Simulation summary

rhombohedral Hf₂Al₄C₅ (R-3m, #166) by HSE06 -> computed band-gap energy 0.00 eV
trigonal HgScIO₆ (P-31c, #163) by r2SCAN+rVV10 -> density 6.65 g/cm³, energy relative to the most stable decomposition products -12 meV per atom, cohesive energy of the solid 3.97 eV/atom
cubic AgAl₅S₈ (F-43m, #216) by r²SCAN -> density 3.20 g/cm³, energy relative to the most stable decomposition products 27 meV per atom, cohesive energy of the solid 4.30 eV/atom [measured: Ag0.5Al2.5S4 (alloy, spinel, Fd-3m): density = 3.26 g/cm³ (X-ray density)]
rhombohedral ScGe₂Te₂ (R-3m, #166) by PBEsol -> ΔEf -0.57 eV/atom
Si2ON2 (R-3m) by rev-vdW-DF2 -> cell volume per atom 10.5 A^3/atom [measured: Si2ON2 (Cmc21): volume = 11.70 Å³/atom (diffraction)]
monoclinic BaPbZr₂S₆ (P2₁/m, #11) by r2SCAN+rVV10 -> ΔEf -1.74 eV/atom
Bi7Te5 (P-3m1) by r2SCAN+rVV10 -> density 8.39 g/cm³, cohesive energy of the solid 2.69 eV/atom, density of states at the Fermi level 0.317 per eV per atom
Li11Ga4C24 (P-3m1) by r²SCAN -> density 2.59 g/cm³, energy relative to the most stable decomposition products 34 meV per atom, cohesive energy of the solid 5.50 eV/atom, density of states at the Fermi level 0.16 per eV per atom